compound, symmetry, system, functional, remark, result, experiment
tetragonal ordered Cd₀.₇₅Zn₀.₂₅Pt, I4/mmm, -, HSE, -, lowest optical phonon at the zone centre (negative if imaginary) 69.99 cm⁻¹, -
triclinic Cd₂ZnS₂Se, P1, -, GGA-PBEsol, -, lowest optical phonon at the zone centre (negative if imaginary) 25.35 cm⁻¹, -
triclinic Cu₂C₄N₂H₄IBr, P1, -, rVV10, doubtful: two programs disagree under rVV10, mean electron effective mass 2.10 electron masses, -
rhombohedral Ni₂SrSi, R3̄m, -, r2SCAN+rVV10, -, density of states within about 0.2 eV of the Fermi level 0.572 states/eV per atom; mean Fermi velocity 5.118 10⁵ m/s, -
tetragonal PbSe₂, I4/mcm, -1.5% uniaxial strain along [100], GFN1-xTB (tight binding), -, lowest optical phonon at the zone centre (negative if imaginary) 28.70 cm⁻¹, -
hexagonal CoRuTa, P6₃/mmc, -, SG4, -, volume 13.5 Å³ per atom, -
tetragonal VTi₄C₄, I4/m, -, GGA-PBEsol, -, calculated band gap 0.00 eV, -
Sc3Ti3Ru2Al4, I4/mmm, -, vdW-DF-cx, doubtful: it includes the strain energy of another functional's geometry, energy of mixing from Sc3RuAl2 and Ti3RuAl2 in the P4/mmm structure 14.91 meV/atom, -
trigonal ZrKCsF₆, P312, "-4.5% biaxial strain in the (10-10) plane, other dimensions held", r²SCAN, -, "energy relative to the unstrained cell 11.44 meV/atom; mean in-plane stress, positive in tension -1.914 GPa", -
tetragonal Pt₈Co, I4/mmm, +1.5% biaxial strain in the (001) plane, HSE, -, net magnetic moment 0.55 μB per atom, -
orthorhombic AlCa₂Si, Amm2, on the lattice of Ca2GaSi, GGA-PBEsol, -, electron-phonon coupling constant λ 0.201; electrons' mean free path at 300 K 8.694 nm, -
monoclinic GaSb₃SeTe₅, Pm, -, PET-OMat-S+D3(BJ) (machine-learned potential), -, lowest optical phonon at the zone centre (negative if imaginary) 33.20 cm⁻¹, -
tetragonal NiCoAg₁₀, I4/mmm, -, PBEsol+SOC, -, "density of states within about 0.4 eV of the Fermi level 0.621 states/eV per atom; largest spin moment on one atom 1.735 μB; largest orbital moment on one atom, in size 0.155 μB", -
rhombohedral BiOsBa₂O₆, R3̄, "+1.5% uniaxial strain along [1-100], other dimensions held", HSE, not the ground state, mean distance to the nearest neighbour 2.166 Å; shortest distance from Ba to its first shell of neighbours 2.774 Å; longest distance from Ba to its first shell of neighbours 3.138 Å, -
tetragonal Al₂Ag₂La, I4/mmm, -, r²SCAN, -, volume 21.5 Å³ per atom, -
orthorhombic Ge₇C, Amm2, "+1.6% biaxial strain in the (001) plane, other dimensions held", PET-MAD-S 1.6 (machine-learned potential), without LO-TO splitting, highest zone-center phonon frequency 527 cm⁻¹, -
tetragonal TiSiO₄, I4₁md, -, HSE, -, calculated band gap 3.43 eV, -
CaZrCo2, P4/mmm, on the lattice of CaZrIr2, HLE17, -, density of states within about 0.2 eV of the Fermi level 0.569 states/eV per atom; spin polarisation near the Fermi level -2.23 %; largest spin moment on one atom 1.342 μB, -
orthorhombic LaO, Fddd, -, r²SCAN, -, density of states within about 0.4 eV of the Fermi level 0.417 states/eV per atom, -
orthorhombic GaKRbF₅, Pmmm, -, HSE06+BSE, -, binding energy of the lowest direct exciton 2.217 eV; energy of the lowest bright exciton 6.351 eV; refractive index at 589 nm with excitons 1.469, -
orthorhombic Zn₃PbSe₂Te₂, Amm2, on the lattice of PbCd3Se2Te2, AK13, -, calculated smallest direct gap 1.829 eV, -
orthorhombic WP, -, +1% uniaxial strain along [100], r²SCAN, -, resistivity at 300 K 39.9 μΩ cm, "unstrained WP (orthorhombic MnP-type (B31), Pnma): resistivity = 40 μΩ cm (single crystal, 295 K, four-probe resistivity)"
monoclinic AsSeCl, P2₁/m, -, MACE-MPA-0+D3(BJ) (machine-learned potential), -, formation energy -0.46 eV per atom, -
K2WO4, I-42m, -, r²SCAN, -, mean electron effective mass 0.73 electron masses, -